Computed values

Compound; Symmetry; System; Functional; Remark; Result; measured
ordered Hf0.25Zr0.25Ti0.5N; No. 47; -0.8% biaxial strain in the (010) plane; PBEsol; without LO-TO splitting; ω_max(Γ) 648 cm^-1; -
HfSnSe4; P-4m2; -; PBE; -; near-Fermi-level density of states (DOS, window half-width ≈ 0.2 eV) 0.190 states/eV per atom; -
orthorhombic TiBaO3; -; +2% biaxial strain in the (100) plane; PET-OMAD-S (machine-learned potential); -; volume per atom 13 A^3/atom; unstrained TiBaO3 (Amm2): volume = 12.87 Å³/atom (diffraction)
GdFe6Ga2Al4; Immm; -; PBE+U; -; volume per atom 14 A^3/atom; -
wurtzite CdSe; P63mc; -; PBEsol; -; "elastic tensor component C13 41.20 GPa; elastic tensor component C33 84.53 GPa; elastic tensor component C44 12.05 GPa; Poisson's ratio from the Hill-averaged bulk and shear moduli 0.382; longitudinal sound speed in the polycrystalline material 3.632 km s⁻¹; polycrystalline transverse sound velocity 1.589 km s⁻¹"; C13 = 38.9 GPa (hexagonal, single crystal, 298 K), C33 = 84.5 GPa (at room temperature, on a single crystal), C44 = 13.2 GPa, Poisson's ratio = 0.37, longitudinal speed of sound = 3.86 km/s (300 K), transverse speed of sound = 1.54 km/s (300 K)
ordered Si0.5Ge0.5; No. 194; at 4 GPa; GFN1-xTB (tight binding); -; calculated band gap 0.0 eV; Si0.5Ge0.5 (alloy, amorphous): optical gap = 1.43 eV (film, hydrogenated a-Si,Ge:H, about 50 at.% Ge, magnetron sputtered, Tauc plot)
Pb5C3Ge2; No. 156; at 4.5 GPa; rev-vdW-DF2; -; near-Fermi-level density of states (DOS, window half-width ≈ 0.2 eV) 0.287 states/eV per atom; -
Ga2NAs; P-4m2; +2.25% shear strain between [100] and [001]; PET-OMAD-S (machine-learned potential); -; lowest optical phonon frequency at Γ (imaginary shown as negative) 110.5 cm^-1; -
NiFe7B4; Cmm2; -; r2SCAN; -; "near-Fermi-level density of states (DOS, window half-width ≈ 0.4 eV) 0.488 states/eV per atom; spin polarization P close to the Fermi level -40.98 %; largest atomic spin magnetic moment 2.434 μB"; -
TaWS4; No. 187; -; r²SCAN+rVV10; -; near-Fermi-level density of states (DOS, window half-width ≈ 0.2 eV) 0.373 states/eV per atom; -
GaAlP2; P3m1; -; LDA; -; "G_H 51.23 GPa; VRH-averaged elastic modulus E 129.0 GPa; elastic tensor component C11 164.6 GPa; elastic tensor component C12 58.37 GPa; elastic tensor component C13 41.36 GPa"; -
Y2GeSiO7; No. 12; C2/m order with 0% unlike pairs; SevenNet-l3i5+D3(BJ) (machine-learned potential); -; energy relative to the ordered Cm structure 0.112 meV per atom; -